CrPt₁₂Zn₃ (P4/mmm, #123), under biaxial strain of -0.5% in the (001) plane by LDA (VWN) → computed band gap 0.00 eV
C4H6S2 (P21/c) by DD-RSH-CAM → computed band gap 4.30 eV
SrCu₂BiF₈ (P1̄, #2) by DFT-HSE06 → computed band gap 0.00 eV
NaScTe₂ (R3̄m, #166) by DFT (LDA) → computed band gap 0.39 eV; vs expt.: band gap = 1.2 eV (powder, optical absorption)
Cd₄HgSTe₄ (Cm, #8) by DFT-PBEsol → computed band gap 0.23 eV
orpiment (arsenic trisulfide), under biaxial strain of +1% in the (010) plane by rev-vdW-DF2 → computed band gap 1.61 eV; vs expt.: unstrained As2S3 (monoclinic, P21/c): band gap = 2.6 eV
In₃GaAs₄ (I4/mmm, #139), at 1 gigapascals by DFT-HSE06 → computed band gap 0.00 eV; vs expt.: In0.75Ga0.25As (alloy, F-43m) at ambient pressure: band gap = 0.57 eV (12 K, band-to-band photoluminescence peak)
Ca₃FeNb₂O₉ (P3̄m1, #164), at 6 gigapascals by DFT-r2SCAN → computed band gap 0.00 eV
C14H4Br10 (P-1), at 2 GPa by DD-RSH-CAM → computed band gap 4.57 eV
C₂N₂Se (Cmce, #64), at 2 gigapascals by SCAN+rVV10 → computed band gap 3.52 eV
Y₈Pd (P6̄2m, #189) by DFT-HSE06 → computed band gap 0.00 eV
Ta₃W₃Ti₂ (Immm, #71), at 4 gigapascals by DFT-HSE06 → computed band gap 0.00 eV